Calculated properties

Compound & Space group & System & measured & Method & Remark & Result \\
\hline
Ga3N2As & #156 & O on the N site (O_N) (site 1 of 2), substitution level 1/8 & - & LAK & - & electronic density of states near the Fermi level (within about 0.4 eV) 0.119 states/eV per atom \\
Li6CdBr8 & Fm-3m & - & - & PBEsol & - & ρ_calc 4.056 g cm⁻³; avg. NN distance r_NN 2.729 Å; length of lattice vector a 10.91 Å; average nearest-neighbor distance around Li (CN = 6) 2.728 Å \\
Pb3SnO4 & Pm & - & - & rev-vdW-DF2 & - & calculated band-gap energy 1.6 eV \\
BN & #42 & - & BN (hexagonal, P63/mmc): band gap 5.9 eV & GLLB-SC & - & calculated band-gap energy 6.0 eV \\
β-Li5AlO4(010) surface & - & 12.8 Å thick film & - & r2SCAN & - & EA 1.3 eV \\
BaSrCd4P4 & C2/m & - & - & PBEsol & - & longitudinal sound speed in the polycrystalline material 4.389 km/s; aggregate shear-wave velocity V_S 2.535 km/s; Debye temperature from elastic wave velocities 290.7 K \\
GaAl2As3(100) surface & #44 & 8.1 Å thick film & - & HSE06@PBE & - & calculated smallest direct gap 2.059 eV \\
graphite (C) & #194 & two-dimensional crystal, 5 layers thick & C (P63/mmc): work function 4.8 eV (film, 7 layers, Kelvin probe force microscopy in ultra-high vacuum) & r2SCAN & - & E_vac − E_F 4.3 eV \\
vulcanite (CuTe) & - & - & formation enthalpy -0.13 eV/atom (298 K) & MACE-MPA-0 (machine-learned potential) & doubtful: it includes the strain energy of another functional's geometry & heat of formation -0.1 eV per atom \\
Hg2PI & #160 & two-dimensional crystal, 3 layers thick & - & LDA & - & electronic density of states near the Fermi level (within about 0.2 eV) 0.077 states/eV per atom \\
HfSe2 & - & neutral Se vacancy in a sheet, 36-atom cell & - & LDA & - & E_vac − E_F 5.1 eV \\
TiNbMo2 & Imm2 & (010) surface, 6.6 Å film & - & PBEsol & - & E_surf 2.7 J m-2 \\
C40 NbSi2(0001) surface & #180 & 11.0 Å thick film & - & PBE & - & avg. NN distance r_NN 2.590 Å; geometric slab thickness excluding atomic radii 8.894 Å; shortest interatomic distance 2.561 Å \\
ordered Sn0.25Si0.25Ge0.5 & #8 & - & - & PBE & - & cell volume per atom 26 Å³ per atom \\
Mg2AlN2I & #119 & Li on the Mg site (Li_Mg) (4-fold site), substitution level 1/10 & - & r2SCAN & - & length of lattice vector a 3.896 Å; unit-cell edge length c 11.45 Å; average distance from the dopant site to its 4 nearest neighbors 2.082 Å; relative change in mean atomic volume -0.817 % \\
defect chalcopyrite CdAl2Se4 & I-4 & - & - & PBEsol & - & ⟨ε_∞⟩ 6.477; orientationally averaged refractive index in the long-wavelength limit 2.545; Δn (n_e − n_o) -0.021 \\
RuGa3 & #136 & neutral Ga-site vacancy (V_Ga) (3-fold site), supercell of 32 atoms & - & PBE & - & calculated gap between the highest occupied and lowest unoccupied levels 0.000 eV \\
GeSb2S2Te2 & #160 & two-dimensional crystal, 2 layers thick & - & rev-vdW-DF2 & - & avg. NN distance r_NN 2.805 Å; vertical height h between the lowest and highest atoms 23.82 Å; average interlayer spacing 13.28 Å \\
Al4InGaSe6 & - & sheet & - & PET-MAD-S 1.6 (machine-learned potential) & - & heat of formation -0.8 eV per atom \\
AuBe5-type LuCu5 & - & Zn on the Cu site (Zn_Cu) (16-fold site), substitution level 1/20 & - & PBEsol & - & electronic density of states near the Fermi level (within about 0.4 eV) 0.480 states/eV per atom \\
Li2GeO3(100) surface & #36 & 14.4 Å thick film & - & PBEsol & - & IP 6.2 eV \\
B2 LiMg & - & - & - & PBE & - & electronic density of states near the Fermi level (within about 0.4 eV) 0.415 states/eV per atom \\
TaNbS4 & Cm & sheet, 1 layer & - & PBE+D3(BJ) & - & heat of formation -1.1 eV per atom \\
diamond-cubic Ge & #227 & - & - & PBE & doubtful & highest phonon frequency at q = 0 for the cell used in the calculation 252.8 cm-1 \\
LaI3 & #148 & - & LaI3 (Cmcm): density 5.63 g/cm³ & PBE+D3(BJ) & - & length of lattice vector a 7.849 Å; unit-cell edge length c 20.75 Å; ρ_calc 4.676 g cm⁻³; avg. NN distance r_NN 3.159 Å; average nearest-neighbor distance around La (CN = 6) 3.160 Å \\
TaS2 & - & Bi on the Ta site (Bi_Ta) in a sheet, +4% in-plane biaxial strain, 1 in 12 substituted & - & PBEsol & doubtful: it includes the strain energy of another functional's geometry & substitution energy E_sub 2.3 eV \\
Y2Pd2Pb(100) surface & #127 & 7.7 Å thick film & - & vdW-DF-cx & - & E_surf 1.5 J m-2 \\
GeSi2 & P3m1 & (11-20) surface, 7.8 Å film, hydrogen-capped & - & PBEsol & - & surface formation energy with respect to the bulk and H2 molecules 0.223 J m-2 \\
zinc-blende TiC(110) surface & - & 6.7 Å thick film & TiC (Fm-3m): mean surface energy 1.19 J/m² (face) & LDA & doubtful: it includes the strain energy of another functional's geometry & E_surf 2.2 J m-2 \\
In2S3 & Cc & Mg substituting for In (4-fold site), 12.5% Mg & - & PBEsol & - & total spin moment per cell 0.999 μB; largest single-site spin moment (m_max) 0.330 μB \\
monoclinic AlNbO4 & C2/m & (100) surface, 5.8 Å film & - & HSE06@PBE & - & EA 3.0 eV \\
Ti2MnFe9N3 & #164 & - & - & RPBE & - & net spin moment 0.6 μ_B/atom \\